Calculated properties

Calculations on bcc potassium with vdW-DF3-opt2 yield a bulk elastic modulus of 4 GPa. Experimentally, it has a bulk modulus of 3.33 GPa (cubic, 298 K).
With r²SCAN0, we obtain for Pb7Bi4Se13 (C2/m, #12) (lattice parameters and atomic positions from r2SCAN+rVV10) a calculated E_g (direct) of 1.72 eV. Measurements on Pb7Bi4Se13 (C2/m) find a band gap of 0.29 eV (monoclinic).
With optB86b-vdW, we obtain for half-Heusler MnPtSn a spin magnetic moment of Mn of 3.68 μ_B. Measurements on MnPtSn (F-43m) find an ordered moment of 3.52 μB (cubic half-Heusler, for Mn, 2 K, powder neutron diffraction).
With MACE-MPA-0 (a learned potential that was trained on PBE), at its own relaxed structure and not DFT's, we obtain for fluorite uranium dioxide a formation energy from the elements of -3.22 eV atom⁻¹. In experiments on it, the formation enthalpy is -1085 kJ/mol, or -3.748 eV/atom (298 K).
With MS2, we obtain for hexagonal WC (P-6m2) a G (polycrystalline average) of 300 GPa, an aggregate Young's modulus of 724 GPa, a ν (polycrystalline) of 0.208, an elastic stiffness coefficient c11 of 742 GPa, an elastic stiffness coefficient c12 of 250 GPa and an elastic stiffness coefficient c13 of 186 GPa. Experimentally, it has a shear modulus of 270 GPa (ceramic, typical value), a Young's modulus of 696 GPa (simple hexagonal), a Poisson's ratio of 0.22 (hexagonal), a C11 of 720 GPa (single crystal), a C12 of 254 GPa (single crystal) and a C13 of 267 GPa (single crystal).
With LDA, we obtain for phosphorus pentaselenide (P21/c, #14) a formation energy from the elements of 0.03 eV atom⁻¹.
Calculations on Tm2CdS4 (Fd-3m) with HSE06 yield an average volume per atom of 24.6 Å^3/atom.
Calculations on M'-YTaO4 (P2/c) with LAK yield a lattice constant a of 5.145 Å, a lattice constant b of 5.513 Å, a lattice parameter c of 5.347 Å and a β of 96.02 deg. Experimentally, it has a = 5.295, b = 5.46, c = 5.108 Å (M' monoclinic, 300 K, P2/a setting, powder XRD, on the paper's own axes).